Simulation summary

With PBE+D3(BJ), we obtain for NbVW2S4Se4 (space group P-6m2) a density of states within about 0.4 eV of the Fermi level of 0.397 states/eV per atom, a spin polarisation near the Fermi level of -15.64 % and a largest spin moment on one atom of 0.720 μB.
Calculations on NbSiC2 (space group P3m1) (+1.6% (0001) biaxial strain) with PBE yield a density of states within about 0.4 eV of the Fermi level of 0.353 states/eV per atom, an energy relative to the unstrained cell of 7.041 meV/atom and a mean in-plane stress, positive in tension of 5.706 GPa.
With optB88-vdW, we obtain for Nb2Re2Se7Te (space group Pm) ((001) in-plane biaxial strain of +3%, no out-of-plane cell relaxation) a density of states within about 0.4 eV of the Fermi level of 0.604 states/eV per atom.
With PBEsol, we obtain for TaNbC2 (space group P-6) ((0001) in-plane biaxial strain of -2.4%, no out-of-plane cell relaxation) (remark: doubtful: the cell may not be fully relaxed) a density of states within about 0.4 eV of the Fermi level of 0.504 states/eV per atom, an energy relative to the unstrained cell of 24.63 meV/atom and a mean in-plane stress, positive in tension of -13.78 GPa.
Calculations on CdZnWO4 (space group Pmc2_1) with PBEsol (remark: doubtful) yield a density of states within about 0.4 eV of the Fermi level of 0.398 states/eV per atom.
Calculations on MnFe2Ni9 (space group Cmmm) (3 GPa) with r²SCAN yield a density of states within about 0.4 eV of the Fermi level of 0.531 states/eV per atom, a spin polarisation near the Fermi level of -45.91 % and a largest spin moment on one atom of 3.584 μB.
With PBE, we obtain for NiMn2Se4 (space group Fd-3m) (+1.5% uniaxial strain along [001]) (remark: doubtful) a density of states within about 0.4 eV of the Fermi level of 0.556 states/eV per atom, a spin polarisation near the Fermi level of 25.50 %, a largest spin moment on one atom of 3.225 μB, an energy relative to the unstrained cell of 0.937 meV/atom and a uniaxial stress, positive in tension of 1.107 GPa.
As measured, FeP (Pnma) has an ordered moment of 0.37 μB (MnP-type orthorhombic, helimagnetic, for Fe, neutron diffraction). With rSCAN, we obtain for MnP-type FeP (space group Pnma) a density of states within about 0.4 eV of the Fermi level of 0.169 states/eV per atom and a largest spin moment on one atom of 1.073 μB.